Q: What does HISS give for Zn₄Rh₈CdMgSi₂ (I4/mmm)?
A: The volume is 13 Å³/atom.

Task: estimate the PBEsol result for BaGeSi (P2₁3).
Answer: volume 26 Å³/atom

Task: estimate the PBEsol result for NiRb₃O₂ (P4₂/mnm).
Answer: volume 24 Å³/atom

Q: What does PBEsol give for Al₂NaAgTe₄ (I4̄)?
A: The volume is 32 Å³/atom.

Q: What does PBEsol give for AgNi₂S₄ (P2/m) (-1.6% isotropic strain within the (001) plane)?
A: The volume is 16 Å³/atom.

Task: estimate the r²SCAN result for CdAg₂SiS₂Se₂ (C2) (+1.6% isotropic strain within the (001) plane).
Answer: volume 24 Å³/atom

Q: What does rMS-RPBEl give for InAlCs₂C₄O₁₂ (P1̄)?
A: The volume is 15 Å³/atom.

Q: What does MACE-MPA-0 (machine-learned potential) give for GaInB₂P₄ (P1)?
A: The volume is 17 Å³/atom.

Q: What does r²SCAN give for GaAlPd₅Ca (I4mm)?
A: The volume is 16 Å³/atom.

Q: What does PET-OMAD-S (machine-learned potential) give for In4ZnS3 (P2/c)?
A: The volume is 22 Å³/atom.

Task: estimate the PBEsol result for Pb₂GeTe₃ (Immm).
Answer: volume 31 Å³/atom

Task: estimate the PBEsol+D3 result for C₄H₇I₂NS₂ (Cc) (at a pressure of 5 GPa).
Answer: volume 12 Å³/atom
Measurements on C4H7I2NS2 (Cc) at ambient pressure find a volume of 15.58 Å³/atom (293 K, diffraction).